Calculated properties

Cr4UC4 (I4/m, No. 87) by r2SCAN (remark: the magnetic order is undecided) -> largest atomic moment 1.46 μB, magnetisation 0.00 T, size of the spin polarisation at Fermi level 0.00 %, lead of parallel spins over the best other order -17.2 meV per magnetic atom
Sc6TaTe7I7 (R32) by r2SCAN+D4 (remark: the magnetic order is undecided) -> largest atomic moment 1.10 μB, magnetisation 0.03 T, lead of parallel spins over the best other order 0.0 meV per magnetic atom
V4SiO6 (Pnma, No. 62) by r2SCAN+U -> largest atomic moment 2.05 μB, magnetisation 0.00 T, lead of parallel spins over the best other order -476 meV per magnetic atom
NiCoSb (F-43m, No. 216) by r2SCAN -> largest atomic moment 2.00 μB, magnetisation 0.00 T, size of the spin polarisation at Fermi level 0.00 %, lead of parallel spins over the best other order -149 meV per magnetic atom
CsNi4As2 (Cmmm) by r2SCAN (remark: the magnetic order is undecided) -> largest atomic moment 0.23 μB, magnetisation 0.00 T, size of the spin polarisation at Fermi level 0.00 %, lead of parallel spins over the best other order -1 meV per magnetic atom
K4Cu3NiS5 (Pm) by r2SCAN (remark: the magnetic order is undecided) -> largest atomic moment 0.51 μB, magnetisation 0.03 T, size of the spin polarisation at Fermi level 82 %, lead of parallel spins over the best other order 0.0 meV per magnetic atom
Fe2CaAs2 (I4/mmm, No. 139) by r2SCAN -> largest atomic moment 2.80 μB, magnetisation 0.00 T, size of the spin polarisation at Fermi level 0.00 %, lead of parallel spins over the best other order -140 meV per magnetic atom; vs measured: ordered moment 0.8 μB (for Fe)
WNa3O5 (P21/c, No. 14) by r2SCAN+U (remark: the magnetic order is undecided) -> largest atomic moment 0.87 μB, magnetisation 0.09 T, lead of parallel spins over the best other order 0.0 meV per magnetic atom
Ta3FeCa3RbO13 (P21, No. 4) by r2SCAN -> largest atomic moment 3.03 μB, magnetisation 0.00 T, lead of parallel spins over the best other order -12 meV per magnetic atom
PbBe8Cu7Ni2 (P4/nmm, No. 129) by r2SCAN (remark: the magnetic order is undecided) -> largest atomic moment 0.18 μB, magnetisation 0.02 T, size of the spin polarisation at Fermi level 5 %, lead of parallel spins over the best other order 0.0 meV per magnetic atom
Zr2ScCsSbTe (P4mm, No. 99) by r2SCAN -> largest atomic moment 0.76 μB, magnetisation 0.00 T, size of the spin polarisation at Fermi level 0.00 %, lead of parallel spins over the best other order -103 meV per magnetic atom
MoAl3O6 (R3, No. 146) by r2SCAN+U -> largest atomic moment 1.73 μB, magnetisation 0.00 T, lead of parallel spins over the best other order -3 meV per magnetic atom
Chevrel-phase Mo6NiTe8 (P-1, No. 2) by r2SCAN -> largest atomic moment 0.87 μB, magnetisation 0.00 T, size of the spin polarisation at Fermi level 0.00 %
TcCd8Hg2MgS12 (P1, No. 1) by HSEsol -> largest atomic moment 3.27 μB, magnetisation 0.00 T
RhFe (P4/nmm, No. 129) by r2SCAN -> largest atomic moment 3.16 μB, magnetisation 1.79 T, size of the spin polarisation at Fermi level 46 %, lead of parallel spins over the best other order 16.2 meV per magnetic atom; vs measured: RhFe (CsCl structure, Pm-3m): ordered moment 3 μB (for Fe, neutron scattering); RhFe (CsCl-type, Pm-3m): saturation moment per atom 1.85 μB (polycrystal, 52.0 at.% Rh; high-temperature ferromagnetic phase, extrapolated to 0 K, magnetization)
Li2V7Si4S16 (P1) by r2SCAN+rVV10 (remark: the magnetic order is undecided) -> largest atomic moment 2.36 μB, magnetisation 0.07 T, lead of parallel spins over the best other order -35 meV per magnetic atom